Calculated properties

Ba₃In₂Ge₃ (#63) by r2SCAN → reflectivity (450 nm) 54 %, reflectivity (550 nm) 51 %, reflectivity (633 nm) 49 %, reflectivity (650 nm) 49 %
KSbBr₆ (#84) by r2SCAN+rVV10 → electron DOS effective mass 0.80 mₑ, effective density of states in the conduction band at room temperature 1.8e+19 per cm³, ΔE to next CB 0.23 eV, hole effective mass mh* 3.6 mₑ, DOS effective mass m*_DOS (holes) 4.2 mₑ, Nv at room temperature 2.2e+20 per cm³
Rb₂PdO₂ (#71) by HSE06 → calculated Eg (direct) 3.24 eV, calculated band gap with SOC 3.01 eV
CaSn₂F₆ (#15) by r2SCAN → V/N 15.8 Å³ per atom [measured: CaSn2F6 (P-1): volume 16.73 Å³/atom (diffraction)]
neodymium ultraphosphate (NdP₅O₁₄) (#14) by HSE06 (remark: 4f levels left out) → calculated Eg (direct) 7.54 eV
Na₂Tl₃InBr₆ (#12) by r2SCAN+rVV10 → calculated band-gap energy 1.99 eV
NaLiCrCl6 (P312) by r2SCAN+U → magnetic moment at the Cr site 2.51 μ_B, magnetic moment at the Cl site -0.11 μ_B
InSnVF₆ (#1) by HSE06 → max. abs. magnetic moment per V atom (within atomic spheres) 1.50 μ_B
Ba2CaSe3 (P-3m1) by r2SCAN+rVV10 → mean Ba Bader volume 27.7 Å³, mean Ca Bader volume 14.8 Å³, mean Se Bader volume 41.5 Å³
RbNaSO₄ (#159) by HSE06 → calculated band-gap energy 6.50 eV
LiAg2IBr6 (P1) by r2SCAN+rVV10 → mean Bader charge on lithium atoms 0.91 e, mean Bader charge on silver atoms 0.54 e, mean Bader charge on iodine atoms 0.74 e, mean Bader charge on bromine atoms -0.45 e
Eu2PdH4 (Pnma), 151Eu Mössbauer spectrum by r2SCAN → mean isomer shift δ with respect to EuF₃ -10.3 mm/s
Sr₂CeThP₄ (#10) by r2SCAN+rVV10 → Ce–P nearest-neighbor distance 2.87 Å, Th–P nearest-neighbor distance 2.91 Å, Sr–P nearest-neighbor distance 3.10 Å
Fr₃Al₂As₃ (#11) by r2SCAN+rVV10 → formation energy per atom -0.70 eV/atom
lead(IV) fluoride (PbF₄) (#139) by GW (G0W0 from r2SCAN) → calculated Eg (direct) 5.44 eV, QP renormalization factor Z_VBM 0.75, quasi-particle pole strength at the conduction band bottom 0.81, calculated band gap with SOC 5.02 eV, calculated direct band gap with SOC 5.45 eV
Mg₃AgGa₂ (#123) by r2SCAN → Fermi-level density of states 0.29 per eV per atom
Ni₂PtZn₄ (#139) by r2SCAN → C11 213 GPa, C12 102 GPa, C13 136 GPa, C33 166 GPa, C44 102 GPa, C66 66.3 GPa
SrLa₄Sb₅ (#71) by r2SCAN+rVV10 → real part of the dielectric function at 633 nm 5.7, imaginary permittivity ε″ at 633 nm 7.2
CdCl2-type cobaltous chloride (#166) by r2SCAN+U+rVV10 → mh* (ab plane) 1.8 mₑ
Co₅Ir (#12) by r2SCAN → C44 159 GPa, C55 113 GPa, C66 159 GPa, C15 -61.7 GPa, C25 -6.9 GPa, C35 67.2 GPa
Pa2SI8 (C2/m) by r2SCAN+rVV10 → formation energy per atom -1.06 eV/atom
YRu₂RhC (#123) by r2SCAN → plasma frequency 4.48 eV, rms band velocity at the Fermi level 5.00 ×10⁵ m/s, resistivity–mean free path product (ρλ) 13.0 ×10⁻¹⁶ Ω m², plasma frequency along the direction where it is lowest 3.97 eV, largest principal plasma frequency 4.71 eV, figure of merit ρλ along the optimal transport axis 11.9 ×10⁻¹⁶ Ω m²
Cd3ZnF8 (Pm-3m) by r2SCAN → V/N 12.3 Å³ per atom
CeCuNpS₄ (#11) by r2SCAN → net magnetic moment μ 0.00 Bohr magnetons per atom
Mg₂CoNb₂O₈ (#15) by r2SCAN+U → C44 78.0 GPa, C55 60.0 GPa, C66 56.4 GPa, C15 -14.7 GPa, C25 -6.1 GPa, C35 -27.0 GPa
NbCoB₂ (#62) by r2SCAN → CIELAB lightness L* 77, CIELAB a* -1, b* value 4, chroma (C*ab) 4
Nb₄WGe₃ (#140) by r2SCAN → 4d orbital population per Nb atom (occupied states) 4.3, centre of gravity of the occupied Nb 4d states with respect to the Fermi energy -2.51 eV, 5d orbital population per W atom (occupied states) 5.0, centre of gravity of the occupied W 5d states with respect to the Fermi energy -3.00 eV, 4s orbital population per Ge atom (occupied states) 1.2, centre of gravity of the occupied Ge 4s states with respect to the Fermi energy -9.80 eV
La₂BC₂ (#139) by r2SCAN → Im ε_inter at ħω = 0.5 eV 9.4, Im ε_inter at ħω = 0.75 eV 12, Im ε_inter at ħω = 1 eV 5.9, Im ε_inter at ħω = 1.25 eV 5.3, Im ε_inter at ħω = 1.5 eV 4.6, Im ε_inter at ħω = 2 eV 3.5
ZrTi (#26) by r2SCAN → Fermi-level density of states 0.74 per eV per atom
ZrTiMoCu (#216) by r2SCAN → CIELAB lightness L* 80, CIELAB a* 5, b* value 2, chroma (C*ab) 6
GaSF (#156) by r2SCAN+rVV10 shifted to the HSE06 gap → long-wavelength limit of the optical refractive index n∞ 1.98, ion-clamped dielectric constant 3.90, refractive index at 589 nm 2.03, zero-frequency electronic birefringence Δn(0) 0.276, birefringence (λ = 589 nm) 0.315, Abbe value 24
BaYbAsBr (#160) by r2SCAN+rVV10 → mean Bader charge on barium atoms 1.30 e, mean Bader charge on ytterbium atoms 1.47 e, mean Bader charge on arsenic atoms -1.88 e, mean Bader charge on bromine atoms -0.88 e